GGA-PBEsol run on Nb₂Pt in I4/mcm, tetragonal, pressurized to 3 GPa finished: lowest optical phonon at the zone centre (negative if imaginary) = 88.66 cm⁻¹
GGA-PBEsol run on NbRu4Zn2Ge in P4/mmm finished: formation energy = -0.24 eV per atom
PBEsol0 run on ZrAuAl in F4̄3m, cubic finished: calculated smallest direct gap = 1.484 eV
r²SCAN run on CaPdNiP₂ in I4̄m2, tetragonal finished: phonon-limited resistivity at 300 K = 19.5 μΩ cm
r²SCAN run on ZnRuGa in Cmcm, orthorhombic finished: density of states within about 0.2 eV of the Fermi level = 0.399 states/eV per atom, Drude plasma energy (mean over directions) = 4.111 eV, resistivity times mean free path, ρλ (mean over directions) = 15.27 10⁻¹⁶ Ω m²
PET-OMat-S (machine-learned potential) run on 27R-SiC in R3m, rhombohedral, uniaxially strained by -1% along [0001] finished: energy relative to the unstrained cell = 1.767 meV/atom, uniaxial stress, positive in tension = -5.397 GPa
HSE run on NaO3 in P21 (remark: doubtful: it relaxed to a cell whose proportions differ from the given one's by over 8%) finished: lowest optical phonon at the zone centre (negative if imaginary) = -363.4 cm⁻¹
MS2 run on CS₂ in C2/c, monoclinic finished: calculated band gap = 3.09 eV
GGA-PBEsol run on MgGa₂Se₄ in P4̄2m, tetragonal finished: lowest optical phonon at the zone centre (negative if imaginary) = 73.34 cm⁻¹
GGA-PBEsol run on BaCaCuGe in R3m finished: lowest optical phonon at the zone centre (negative if imaginary) = 72.17 cm⁻¹, resistivity from phonons at 300 K (in the basal plane) = 74.59 μΩ cm, resistivity from phonons at 300 K (along c) = 193.3 μΩ cm, electron-phonon coupling constant λ = 0.553, electrons' mean free path at 300 K = 2.806 nm
r2SCAN+D3(BJ) run on CH₄ in C2/c, monoclinic, pressurized to 8 GPa finished: lowest optical phonon at the zone centre (negative if imaginary) = 155.5 cm⁻¹
SevenNet-0 (machine-learned potential) run on MgTi₂Cr in P4/mmm, tetragonal finished: elastic constant C44 = 39.00 GPa, Poisson's ratio (Hill average) = 0.340, longitudinal speed of sound in a polycrystal = 6.385 km/s, transverse speed of sound in a polycrystal = 3.146 km/s, elastic Debye temperature = 408.6 K
GLLB-SC run on Ba₃SSe₂ in P3̄m1, trigonal finished: calculated smallest direct gap = 4.318 eV
r²SCAN run on stannite Cu₂ZnSiTe₄, uniaxially strained by -1.5% along [110] finished: volume = 26.4 Å³ per atom
DFT-LDA run on HgZnS₂ in Pmc2₁, orthorhombic finished: formation energy = -0.60 eV per atom
HSE run on Ba4BiTe2Br in I4/mmm (remark: without LO-TO splitting) finished: highest zone-center phonon = 100 cm⁻¹
GGA-PBEsol run on half-Heusler LuPdBi finished: density = 11.55 g/cm³, mean distance to the nearest neighbour = 2.839 Å, lattice constant a = 6.557 Å, mean distance from the Lu site to its 4 nearest neighbours = 2.839 Å; vs lab value: a = 6.566 Å (half-Heusler (MgAgAs type), powder, X-ray diffraction)
DFT-LDA run on LaMn₂AlGaSi in P4mm, tetragonal finished: magnetic moment = 0.19 μB per atom
GGA-PBEsol run on A15 Nb₃Sn in Pm3̄n, cubic, uniaxially strained by -2% along [111] finished: lowest optical phonon at the zone centre (negative if imaginary) = 88.55 cm⁻¹
MACE-MPA-0 (machine-learned potential) run on NiGeO3 in R-3 finished: elastic constant C44 = 87.86 GPa, Poisson's ratio (Hill average) = 0.293, longitudinal speed of sound in a polycrystal = 7.547 km/s, transverse speed of sound in a polycrystal = 4.086 km/s, elastic Debye temperature = 630.5 K
optB88-vdW+SOC run on Cu3Mn in R-3m (remark: not the ground state) finished: density of states within about 0.2 eV of the Fermi level = 0.622 states/eV per atom, largest spin moment on one atom = 3.314 μB, largest orbital moment on one atom, in size = 0.007 μB
rSCAN run on Hf2S in P63/mmc, +0.75% biaxial strain in the (0001) plane finished: density of states within about 0.2 eV of the Fermi level = 0.392 states/eV per atom, energy relative to the unstrained cell = 1.245 meV/atom, mean in-plane stress, positive in tension = 1.822 GPa
r2SCAN+D4 run on InGaSSe in R3m, rhombohedral finished: formation energy = -0.67 eV per atom
r²SCAN run on TiTaAgC in R3m, rhombohedral (remark: doubtful) finished: resistivity from phonons at 300 K (in the basal plane) = 36.37 μΩ cm, resistivity from phonons at 300 K (along c) = 67.31 μΩ cm, electron-phonon coupling constant λ = 0.210, electrons' mean free path at 300 K = 11.74 nm